{"compound": "Cs2CuBiCl6", "space_group": "I4/mmm", "system": "on the lattice of Cs2CuAuCl6", "method": "GAM", "bulk modulus K [GPa]": 25}
{"compound": "HfZr3Co4Pt4In4", "space_group": "P-43m", "system": "spins parallel", "method": "HSE06", "theoretical electronic band gap [eV]": 0.0}
{"compound": "C2N2S", "space_group": "Pbca", "method": "r²SCAN", "electron effective mass [m₀]": 1.61}
{"compound": "orthorhombic BaSn3S4", "space_group": "Cmmm", "system": "in the BaPb3S4 lattice", "method": "HSE06", "theoretical smallest direct gap [eV]": 0.598}
{"compound": "hexagonal Co5Al", "space_group": "P-62m", "system": "biaxial ε∥ = -2%, (0001) plane", "method": "MS-PBEl", "total magnetic moment per atom [μ_B/atom]": 1.3}
{"compound": "tetragonal Ti4O4TeS3", "space_group": "I4mm", "method": "HSE06+D3(BJ)", "theoretical electronic band gap [eV]": 1.0}
{"compound": "cubic RbKCdTe", "space_group": "F-43m", "method": "optB88-vdW", "c44 [GPa]": 14.51, "Poisson's ratio (Voigt–Reuss–Hill average)": 0.263, "speed of sound (longitudinal, polycrystalline) [km s⁻¹]": 2.890, "transverse sound velocity vt of the polycrystalline aggregate [km s⁻¹]": 1.640, "ΘD (elastic) [K]": 161.9}
{"compound": "epsilon-FeSi", "system": "-4.5% biaxial (110) strain at constant perpendicular cell length", "method": "LDA", "remark": "doubtful: the gap is so narrow that the bands may be crossed or inverted", "theoretical smallest direct gap [eV]": 0.078, "observed": "unstrained FeSi (P213): smallest direct gap = 0.08 eV (single crystal, 4.2 K, infrared reflectivity and THz spectroscopy)"}
{"compound": "brookite TiO2", "space_group": "Pbca", "method": "r²SCAN", "first-shell Ti bond distance (max.) [Å]": 2.053}
{"compound": "cubic CoRu7", "space_group": "Fm-3m", "method": "SevenNet-0 (machine-learned potential)", "mean atomic volume [Å3/atom]": 14}
{"compound": "trigonal Mg4Cd2STe5", "space_group": "P3m1", "method": "r²SCAN", "calculated density [g/cc]": 5.378, "mean distance to the closest neighbouring atom [Å]": 2.915, "a [Å]": 4.167, "unit-cell parameter c [Å]": 20.37, "average of the 6 shortest interatomic distances from the Cd site [Å]": 2.967}
{"compound": "SnPd2SbBi2", "space_group": "Cm", "method": "GGA-PBEsol", "average Pd-site bond length (first coordination sphere) [Å]": 2.859}
{"compound": "tetragonal Ba6Bi3N2", "space_group": "I4/mmm", "method": "GGA-PBEsol", "lowest ω_opt(Γ) (< 0 if imaginary) [1/cm]": 22.08}
{"compound": "monoclinic Y3Sc2SiTe5", "space_group": "C2/m", "method": "GGA-PBEsol", "mean atomic volume [Å3/atom]": 28}
{"compound": "rhombohedral Ga3Al2P4As", "space_group": "R3m", "method": "optPBE-vdW", "theoretical electronic band gap [eV]": 1.3}
{"compound": "ZrMo2C2", "space_group": "Immm", "method": "r²SCAN", "theoretical electronic band gap [eV]": 0.0}
{"compound": "YGaSe3", "space_group": "Pnma", "method": "HLE17", "theoretical electronic band gap [eV]": 0.9}
{"compound": "Ca2MnSe3", "space_group": "Cmcm", "system": "spins alternating (001) planes", "method": "r²SCAN", "largest on-site spin moment [μB]": 4.271, "E − EFM (FM-initialized reference) [meV per Mn atom]": -21.42}
{"compound": "triclinic C14H12CoN2O10", "space_group": "P-1", "method": "PBEsol+SOC", "total magnetic moment per atom [μ_B/atom]": 0.0}
{"compound": "orthorhombic ordered Hf0.5Ti0.5Cr2", "space_group": "Pmma", "system": "-3% axial strain in the [100] direction", "method": "r²SCAN", "first-shell Hf bond distance (max.) [Å]": 3.028, "average lateral strain [%]": 1.056}
{"compound": "rhombohedral CoAl6", "space_group": "R-3m", "system": "AFM, alternating (0001) planes", "method": "GGA-PBEsol", "theoretical electronic band gap [eV]": 0.0}
{"compound": "Pt2Cu2Al", "space_group": "R-3m", "method": "HSE06", "DOS within ~0.2 eV of EF [states/eV per atom]": 0.443}
{"compound": "tetragonal FeIr4Cd3", "space_group": "P4/mmm", "method": "WC", "total magnetic moment per atom [μ_B/atom]": 0.5}
{"compound": "orthorhombic ZrIr", "space_group": "Pmma", "method": "r²SCAN", "formation energy from the elements [eV per atom]": -0.9}